[HSE06] monoclinic CdLi₂GeSe₃Te (Cm): calculated minimum direct energy gap = 1.971 eV
[HSEsol] rhombohedral Pt₂TiZrSi₂ (R3m): atomic volume = 17.4 Å³/atom
[GGA-PBEsol] monoclinic Ni₄PtFe (C2/m), under +3.6% shear between [001] and [010]: density of states N(E) averaged over approximately E_F ± 0.2 eV = 0.846 states/eV per atom, electron spin polarization in an energy window around E_F = -55.81 %, largest local spin magnetic moment μ_spin = 2.817 μ_B, strain energy = 6.696 meV/atom, stress in shear = 5.220 GPa
[r²SCAN] tetragonal PbZn₂Se₄ (I4̄): direction-averaged hole mass m_h (harmonic mean) = 0.174 mₑ
[rVV10] trigonal SbS (P3̄m1), +1% biaxial strain in (0001), no Poisson relaxation: calculated VBM–CBM gap = 0.00 eV
[rMS-RPBEl] tetragonal In₂AuTi₃ (P4/mmm), biaxially strained by -3% in the (001) plane: calculated VBM–CBM gap = 0.00 eV
[PET-MAD-S 1.6 (machine-learned potential)] tetragonal Ag₂MgGeSe₄ (I4̄2m): atomic volume = 25.8 Å³/atom
[GAM] cubic TcCaF₆ (Fm3̄m): atomic volume = 18.7 Å³/atom
[GGA-PBEsol] Ta2Au3 (I4/mmm), -1% uniaxial strain along [100]: atomic volume = 16.9 Å³/atom
[HSE06] orthorhombic Co₂MgCa₂ (Immm) (remark: doubtful: the run may have ended in a false, metastable or unconverged electronic or spin state): lowest q = 0 optical phonon frequency ν_opt (minus sign if imaginary) = -356.8 cm⁻¹
[mTASK] triclinic Nb₂PbO₂F₈ (P1̄): calculated VBM–CBM gap = 5.36 eV
[WC] trigonal NbTa₂SiC₄ (P3m1): density of states N(E) averaged over approximately E_F ± 0.2 eV = 0.474 states/eV per atom
[PET-OMat-S (machine-learned potential)] cubic PtCo₄Nb (F4̄3m), biaxially strained by -1.5% in the (001) plane: strain energy = 5.901 meV/atom, average in-plane normal stress (+ tensile, − compressive) = -5.125 GPa
[PET-MAD-S 1.6+D3(BJ) (machine-learned potential)] CaSbS2F (P4/nmm): lowest q = 0 optical phonon frequency ν_opt (minus sign if imaginary) = -140.9 cm⁻¹
[GW (G₀W₀@HSE06)] trigonal Ca₃Al₃Si₂TaO₁₄ (P321): calculated VBM–CBM gap = 7.78 eV
[rVV10] C14H6Mn2O6 (P-1): atomic volume = 11.6 Å³/atom; vs measured: volume 12.14 Å³/atom (150 K, diffraction)